First-principles data

tetragonal copper nitride CuN3 (I41/a) was studied in r²SCAN-L, where its formation energy equals 0.60 eV atom⁻¹. Experimentally, it has a formation enthalpy of 66.7 kcal/mol (298 K, azide).
Within r²SCAN+D3, D022 Ni3V (I4/mmm) is found to have a μ_spin(V) of 0.00 Bohr magnetons and a μ_spin(Ni) of 0.00 Bohr magnetons.
Within HSE06 hybrid DFT, orthorhombic EuMnO3 is found to have a μ_spin(Eu) of 5.88 Bohr magnetons and a μ_spin(Mn) of 3.29 Bohr magnetons.
Within PBE0, tetragonal Cu2GeSe4Zn (I-4) is found to have a length of lattice vector a of 5.639 Å and a unit-cell parameter c of 11.112 Å. Measurements on it find a = 5.608, c = 11.037 Å.